Simulation summary

formula, space group, case, functional, remark, result, measured
tetragonal Mn3CoFe6Ni6, #107, +3% axial strain along [001] at fixed cross-section, MACE-MPA-0 (machine-learned potential), -, "energy relative to the unstrained cell 6.658 meV/atom; uniaxial stress, positive in tension 6.088 GPa", -
tetragonal CoPt4, #139, -, vdW-DF-cx, -, theoretical band gap 0.00 eV, -
tetragonal Cr8Al, #139, -0.5% [001] uniaxial strain, MS2, -, density of states within about 0.2 eV of the Fermi level 0.665 states/eV per atom, -
triclinic C6H16B2Cl4N2, #2, -, mTASK, -, theoretical band gap 8.46 eV, -
monoclinic ReW2S6, #8, -, rev-vdW-DF2, -, energy of formation -0.77 eV/atom, -
LaAu4Al3, P4/mmm, -, HSE06, -, energy of formation -0.57 eV/atom, -
double perovskite La2ZnPtO6, -, -, MACE-MPA-0 (machine-learned potential), -, shear modulus (Hill average) 43.85 GPa; Young's modulus (Hill average) 119.1 GPa; Poisson's ratio (Hill average) 0.358; longitudinal speed of sound in a polycrystal 4.971 km/s; transverse speed of sound in a polycrystal 2.335 km/s; elastic Debye temperature 332.0 K, -
hexagonal barium aluminate, #182, -1.2% equibiaxial strain in (0001), r2SCAN, doubtful, hole mass (harmonic mean over directions) 2.118 m_e, -
monoclinic Pd2AlSn, #14, -0.8% [001] uniaxial strain, CHGNet 0.3.0 (machine-learned potential), -, volume 18.0 Å³/atom, -
BiTeSe3, P21/m, at 1 GPa, HSE06, -, density of states within about 0.2 eV of the Fermi level 0.244 states/eV per atom, -
RbAg3F6, Cmmm, -, PBEsol, -, density of states within about 0.2 eV of the Fermi level 0.416 states/eV per atom, -
Mg2Cd8S6TeSe3, Pm, at 4 GPa, PBEsol, -, mean electron mass 0.12 m_e, -
trigonal Cd5HgSSe5, #156, -, HSE06, -, onset of strong absorption (10 per μm) 2.786 eV; reflectance at 589 nm 20.33 %; refractive index at 589 nm 2.617; extinction coefficient at 589 nm 0.237; refractive index at 193 nm 2.027; extinction coefficient at 193 nm 0.972, -
monoclinic Fe2Pd8Ir, #12, -, PBEsol+DMFT, -, theoretical band gap 0.00 eV, -
orthorhombic Hf2ZrMoN2, #38, -, r2SCAN, -, energy of formation -1.09 eV/atom, -
triclinic ordered Al0.25In0.25Ga0.5P0.25Sb0.75, #1, "P1 ordering, 50% unlike pairs", LDA, -, energy relative to the Pm order -1.886 meV/atom, -
tetragonal Cs2AlH5, #123, -, SevenNet-l3i5 (machine-learned potential), -, energy of formation -0.21 eV/atom, -
monoclinic InB3P3As, #8, -0.5% equibiaxial strain in (001), GFN1-xTB (tight binding), -, density of states within about 0.2 eV of the Fermi level 0.039 states/eV per atom, -
hexagonal KYO2, #194, under an applied pressure of 10 GPa, HSE06, -, elastic constant C33 201.6 GPa; elastic constant C44 50.02 GPa; Poisson's ratio (Hill average) 0.282; longitudinal speed of sound in a polycrystal 6.934 km/s; transverse speed of sound in a polycrystal 3.818 km/s; elastic Debye temperature 518.5 K, -
cubic Cs2NaFeF6, #225, -, HSE06, -, volume 17.0 Å³/atom, volume = 16.68 Å³/atom (diffraction)
hexagonal Fe6In2SnSb, #187, -, r2SCAN, -, net moment 1.56 μB/atom, -
orthorhombic Cu2BiBSe4, #40, -, PET-OMat-S (machine-learned potential), -, energy of formation -0.07 eV/atom, -
monoclinic zinc tungstate, #5, -, mBEEF, doubtful: it includes the strain energy of another functional's geometry, energy relative to the P2/c order 139.4 meV/atom, -
monoclinic NaAgMnTe2, #8, under an applied pressure of 1.5 GPa, N12-SX, -, largest spin moment on one atom 4.246 μB, -